Crystal, Space group, Case, Method, Remark, Result, expt.
Co₃Ni₂(11-20) surface, No. 166, 3.7 Å film, DFT-r2SCAN, -, work function φ 4.24 eV, -
Ni3Ti-type TiPt₃(0001) surface, -, 11.2 Å film, r2SCAN+D3(BJ)-ATM+SOC, -, work function φ 5.28 eV, "TiPt3 (Pm-3m): work function = 5.02 eV (single crystal, (111) face, ultraviolet photoelectron spectroscopy)"
Nb₃Ga₂C(001) surface, No. 213, 7.0 Å film, r2SCAN+D3(BJ), -, work function φ 3.82 eV, -
HfSeTe, -, "neutral vacancy on the hafnium sublattice (next to 3 Se and 3 Te) in a sheet, 27-atom cell", DFT-PBEsol, -, average DOS within approximately ±0.4 eV of the Fermi level 0.255 states/eV per atom, -
andalusite (Al₂SiO₅), -, "substitutional lead impurity at the aluminum site (5-fold site), 1 in 8", DFT-PBEsol, doubtful: two programs disagree under PBEsol, ΔE_sub 7.99 eV, -
CsAuF₆, No. 166, -, PET-MAD-S 1.6 (machine-learned potential), -, cell volume per atom 18.7 Å³ per atom, -
Ti₃Cr₃CN₅, No. 156, "neutral vacancy on the nitrogen sublattice (site 4 of 5), 48-atom cell, from the pure elements", DFT-r2SCAN, not the ground state, E_form 2.28 eV, -
Pb8Te, -, "(001) film, about 10 Å thick, with Sr for the outermost Pb", SG4, -, work function φ 3.22 eV, -